With hybrid DFT (HSE06), we obtain for lithium zinc vanadate (R3) a theoretical bandgap of 5.03 eV.
Calculations on ZrTiTe4 (P2/m) with r2SCAN+rVV10 yield a theoretical bandgap of 0.00 eV.
Calculations on Ga9Al7O24 (R3) with hybrid DFT (HSE06) yield a theoretical bandgap of 5.72 eV.
Calculations on Nb3Rh2Bi2 (P4/mmm) with r2SCAN+rVV10 yield a theoretical bandgap of 0.00 eV.
Calculations on TlBi(AsO4)2 (Pm) with hybrid DFT (HSE06) yield a theoretical bandgap of 1.37 eV.
With r2SCAN+D4, we obtain for IrSbTe (P2_13) a theoretical bandgap of 0.89 eV.
With DFT (r2SCAN), we obtain for TbNi4Pb (F-43m) (remark: 4f levels left out) a theoretical bandgap of 0.00 eV.
Calculations on LiIn(IO3)4 (P-1) with HSE06+D3 yield a theoretical bandgap of 4.80 eV. When LiIn(IO3)4 (P-1) is measured, the band gap is 4.27 eV (optical diffuse reflectance).
Calculations on K2Na5O2Br3 (I4/mmm) with DFT-PBEsol yield a theoretical bandgap of 1.96 eV.
With DFT (r2SCAN), we obtain for MgPb (P4/mmm) a theoretical bandgap of 0.00 eV.
Calculations on Ni2In2Ga (P-3m1) with DFT (r2SCAN) yield a theoretical bandgap of 0.00 eV.
With hybrid DFT (HSE06), we obtain for BaAg2S2 (P-3m1) a theoretical bandgap of 1.96 eV.